crystal  symmetry  system  theory  remark  result  experiment
IrRuO4  P21/c  -4.5% biaxial strain parallel to (001)  SCAN  -  average DOS within approximately ±0.4 eV of the Fermi level 0.528 states/eV per atom  -
FeCr2O4  Fd-3m  -  GGA-PBE  doubtful  average DOS within approximately ±0.4 eV of the Fermi level 0.425 states/eV per atom; DOS spin polarization near EF 92.40 %  -
NbTi2HfSi8  Amm2  -  LDA  -  average DOS within approximately ±0.4 eV of the Fermi level 0.341 states/eV per atom  -
ordered Ta0.5Nb0.5C  P-6  +1.2% biaxial strain parallel to (0001)  GGA-PBEsol  -  average DOS within approximately ±0.4 eV of the Fermi level 0.549 states/eV per atom; energy relative to the unstrained structure 3.945 meV atom⁻¹; mean in-plane stress (negative in compression) 3.926 GPa  -
V4GaS8  F-43m  -  r²SCAN  -  average DOS within approximately ±0.4 eV of the Fermi level 0.267 states/eV per atom; DOS spin polarization near EF -37.22 %; maximum local spin moment 1.315 μ_B  V4GaS8 (R3m): ordered moment 0.3 μB (for V, the larger of two sites' moments, at 1.5 K, by neutron diffraction, on a powder)
Co3PdSi8  R-3m  at 7.5 GPa  GGA-PBE  -  average DOS within approximately ±0.4 eV of the Fermi level 0.269 states/eV per atom  -
Cu2Ca3O4Cl2  I4/mmm  -  LDA  -  average DOS within approximately ±0.4 eV of the Fermi level 0.142 states/eV per atom  -
ordered FeSn0.25Ge1.75  Amm2  +2% biaxial strain parallel to (100)  GGA-PBE  -  average DOS within approximately ±0.4 eV of the Fermi level 0.519 states/eV per atom; DOS spin polarization near EF -21.34 %; maximum local spin moment 1.378 μ_B  -
NbGe2  Pnma  -  LDA  -  average DOS within approximately ±0.4 eV of the Fermi level 0.554 states/eV per atom  -
TiVO4  P21/c  -2.4% uniaxial strain along [100]  GGA-PBEsol  -  average DOS within approximately ±0.4 eV of the Fermi level 0.428 states/eV per atom; DOS spin polarization near EF 85.62 %; maximum local spin moment 0.739 μ_B  -
TaRuCN  P3m1  -  TPSS  -  average DOS within approximately ±0.4 eV of the Fermi level 0.530 states/eV per atom  -
Nb2Zr3HfN6  P3m1  -  PW91  -  average DOS within approximately ±0.4 eV of the Fermi level 0.376 states/eV per atom  -
Sn2Cu5Ag  Pm  +2% biaxial strain parallel to (100)  optB88-vdW  -  average DOS within approximately ±0.4 eV of the Fermi level 0.258 states/eV per atom  -
NbWSe4  P-3m1  -  SCAN  -  average DOS within approximately ±0.4 eV of the Fermi level 0.369 states/eV per atom  -
Co2Al2WTi  C2221  -  GGA-PBE  -  average DOS within approximately ±0.4 eV of the Fermi level 1.111 states/eV per atom; DOS spin polarization near EF -0.39 %; maximum local spin moment 0.091 μ_B; relative energy vs. Imm2 ordering -16.73 meV atom⁻¹  -
SnTiS3Se  P3m1  -  rev-vdW-DF2  -  average DOS within approximately ±0.4 eV of the Fermi level 0.470 states/eV per atom  -
Sn2MoNbS8  Pmm2  +2.25% equibiaxial strain in (010), other strain components zero  LDA  -  average DOS within approximately ±0.4 eV of the Fermi level 0.471 states/eV per atom  -
Co3NiLi2O8  R3m  at 3 GPa  GGA-PBE  -  average DOS within approximately ±0.4 eV of the Fermi level 0.567 states/eV per atom; DOS spin polarization near EF 19.04 %; maximum local spin moment 1.506 μ_B  -
Li6CoCl8  Fm-3m  -0.8% biaxial strain in the (111) plane  LDA  doubtful: the average over energy may be far from the value at the Fermi level itself, and can even change the other way  average DOS within approximately ±0.4 eV of the Fermi level 0.271 states/eV per atom; DOS spin polarization near EF -85.88 %  -
ordered CuS0.5Se0.5  P3m1  -3% equibiaxial strain in (100), other strain components zero  GGA-PBEsol  -  average DOS within approximately ±0.4 eV of the Fermi level 0.330 states/eV per atom; energy relative to the unstrained structure 19.56 meV atom⁻¹; mean in-plane stress (negative in compression) -6.193 GPa  -
Al8C3Sn3  C2/m  -  r²SCAN  doubtful  average DOS within approximately ±0.4 eV of the Fermi level 0.224 states/eV per atom  -
InBN2  P-6m2  -  rev-vdW-DF2  -  average DOS within approximately ±0.4 eV of the Fermi level 0.306 states/eV per atom  -
Sn2GePb5  P3m1  uniaxial strain ∥ [0001]: +1.5%, transverse dimensions constant  GGA-PBEsol  -  average DOS within approximately ±0.4 eV of the Fermi level 0.327 states/eV per atom; energy relative to the unstrained structure 1.405 meV atom⁻¹; applied uniaxial stress (σ > 0 for tension) 0.711 GPa  -
ReMoS3Se  P3m1  +3.6% equibiaxial strain in (0001), other strain components zero  PBE+D3(BJ)  doubtful  average DOS within approximately ±0.4 eV of the Fermi level 0.476 states/eV per atom; DOS spin polarization near EF 12.29 %  -
Cr3Se4  C2/m  no spin  revTPSS  -  average DOS within approximately ±0.4 eV of the Fermi level 0.907 states/eV per atom; energy relative to the FM-initialized state 502.8 meV per Cr atom  -
Zn8Ag5  I-43m  uniaxial strain ∥ [111]: +3%, transverse dimensions constant  GGA-PBEsol  doubtful  average DOS within approximately ±0.4 eV of the Fermi level 0.199 states/eV per atom; energy relative to the unstrained structure 5.225 meV atom⁻¹  -
Cu2TeSe  P3m1  -  GGA-PBEsol  -  average DOS within approximately ±0.4 eV of the Fermi level 0.350 states/eV per atom  -
ordered NbAs0.5P0.5  Cm  +2% [001] uniaxial strain  GGA-PBE  -  average DOS within approximately ±0.4 eV of the Fermi level 0.272 states/eV per atom  -
TiMo3S5Se3  P3m1  constrained to the Hf3TiS5Se3 lattice  rVV10  -  average DOS within approximately ±0.4 eV of the Fermi level 0.873 states/eV per atom  -
NbZrO4  P21  -  PW91  doubtful  average DOS within approximately ±0.4 eV of the Fermi level 0.407 states/eV per atom  -
SnGeSi4P8  Pm  -  r2SCAN+D3(BJ)  -  average DOS within approximately ±0.4 eV of the Fermi level 0.153 states/eV per atom  -
Fe4AsPCl2  P4mm  +3% biaxial strain in the (001) plane, other dimensions held  PBE+D3(BJ)  -  average DOS within approximately ±0.4 eV of the Fermi level 0.715 states/eV per atom; DOS spin polarization near EF -13.57 %; maximum local spin moment 2.350 μ_B; mean in-plane stress (negative in compression) 4.429 GPa  -